crystal, symmetry, system, theory, remark, result, experimental value
Ga3InN4, R3m, under +0.75% shear between [1-100] and [11-20], hybrid DFT (HSE06), without LO-TO splitting, top zone-centre optical mode 739 cm^-1, -
AlAgS2, C2, -, PET-OMAD-S (machine-learned potential), -, cell volume per atom 21 Å³/atom, AlAgS2 (P3m1): volume 18.14 Å³/atom (diffraction)
GaAsO4, I-4, -, SevenNet-0 (machine-learned potential), -, min. optical phonon freq. at Γ (imag. as negative) 131.4 cm^-1, -
Cu3Rh, Cmmm, -, hybrid DFT (HSE06), doubtful: it includes the strain energy of another functional's geometry, heat of formation 0.0 eV atom⁻¹, -
Mg4STe3, Pmn2_1, -, PBEsol+D3(BJ), -, electron band mass 0.19 m_e, -
MgZnPb2As4, I-4, +2.4% uniaxial strain along [100], PET-OMat-S (machine-learned potential), -, min. optical phonon freq. at Γ (imag. as negative) 45.05 cm^-1, -
Pt2ScSi2, I4/mmm, keeping the ScNi2Si2 lattice, DFT-LDA, -, electronic DOS in a window of about ±0.2 eV centered on the Fermi energy 0.432 states/eV per atom, -
ZnO, P3m1, -, DD-r2SCANH, -, calculated E_gap 3.2 eV, "ZnO (hexagonal, P63mc): band gap 3.3 eV"